Simulation summary

HISS predicts that the (112̄0) surface plane of CrTi₂ZrN₄ (R3m) (7.6 Å thick) (remark: doubtful: the result may have an error that comes from the set-up or the analysis) has a largest local magnetic moment (spin contribution) of 2.802 μB. N12 predicts that the (100) surface plane of orthorhombic GdF₃ (9.8 Å thick) has a largest local magnetic moment (spin contribution) of 6.782 μB. HSEsol predicts that the (110) surface plane of Fe₄Pd₄Ni (I4/mmm) (11.4 Å thick) has a largest local magnetic moment (spin contribution) of 3.536 μB. LDA predicts that the (100) surface plane of YNiO₃ (Pnma) (5.5 Å thick) has a largest local magnetic moment (spin contribution) of 0.690 μB. PBEsol predicts that MnSb₂O₆ (P3̄1m) has a largest local magnetic moment (spin contribution) of 4.354 μB. In experiments on MnSb2O6 (P321), the ordered moment is 4.12 μB (for Mn, 6 K, neutron powder diffraction). TM predicts that a freestanding sheet of MnPtSe₄ (C2/m) (1-layer-thick film) (remark: not the ground state) has a largest local magnetic moment (spin contribution) of 3.059 μB. HSE06 predicts that the (110) surface plane of BaMnAs₂O₈ (C2/m) (8.9 Å thick) (remark: not the ground state) has a largest local magnetic moment (spin contribution) of 2.365 μB. HSEsol gives a (10-10) film of GdLa2O3 (about 9 Å thick (on the ordered crystal's own axes), with Y for the outermost La) a largest local magnetic moment (spin contribution) of 6.987 μB. HSE12s predicts that the (11-20) surface of AuCrTe2 (R-3m) (3.9 Å film) has a largest local magnetic moment (spin contribution) of 3.697 μB. HSE06 gives Sn(Cr) (site 1 of 2) in MnCr₂TiSe₆ (R3) (1-in-6 replacement) (remark: doubtful) a largest local magnetic moment (spin contribution) of 4.432 μB. r²SCAN+rVV10 predicts that a sheet of Tl2ReBr6 (C2/m) (2 layers) (remark: not the ground state) has a largest local magnetic moment (spin contribution) of 2.143 μB. HSE06 predicts that BaOsF₆ (R3̄) has a largest local magnetic moment (spin contribution) of 1.256 μB. vdW-DF-cx predicts that CuMoO₄-III (P1̄) (remark: not the ground state) has a largest local magnetic moment (spin contribution) of 0.001 μB. HSEsol gives the (010) surface plane of double perovskite La₂MnNiO₆ (P2₁/c) (10.8 Å thick) a largest local magnetic moment (spin contribution) of 2.802 μB. BEEF-vdW predicts that the (001) surface plane of MgFeF₄ (C2/c) (5.3 Å thick) has a largest local magnetic moment (spin contribution) of 3.703 μB. DD-r²SCANH gives Cs2KMoBrCl5 (I4mm) a largest local magnetic moment (spin contribution) of 2.581 μB. HSE06 gives Te(I) (site 1 of 3) in ordered Cs₀.₂Rb₀.₈I (Immm) (1-in-15 replacement) (remark: doubtful: two programs disagree under PBEsol) a largest local magnetic moment (spin contribution) of 0.811 μB. r²SCAN+D4 gives kusachiite (Bi₂CuO₄) (remark: not the ground state) a largest local magnetic moment (spin contribution) of 0.632 μB. Experimentally, it has an ordered moment of 0.93 μB (for Cu, 1.5 K, neutron powder diffraction). PBEsol predicts that GdScO₃ (Pnma) has a largest local magnetic moment (spin contribution) of 6.774 μB. HSE06 predicts that NiSb2O6 (P42/mnm) has a largest local magnetic moment (spin contribution) of 1.760 μB. Experiment gives it an ordered moment of 1.6 μB (for Ni, 1.5 K, neutron powder diffraction). LDA predicts that CuS₂C₂O₆F₆ (P1̄) has a largest local magnetic moment (spin contribution) of 0.000 μB. PBEsol+U gives Ba₂CuWO₆ (I4/mmm) (remark: doubtful) a largest local magnetic moment (spin contribution) of 0.000 μB. N12 predicts that trirutile Ta₂VO₆ (remark: not the ground state) has a largest local magnetic moment (spin contribution) of 2.331 μB. r²SCAN gives C(O) (next to 2 Zr) in Ruddlesden-Popper Ba₂ZrO₄ (1-in-20 replacement) (remark: doubtful: two programs disagree under PBEsol) a largest local magnetic moment (spin contribution) of 1.163 μB.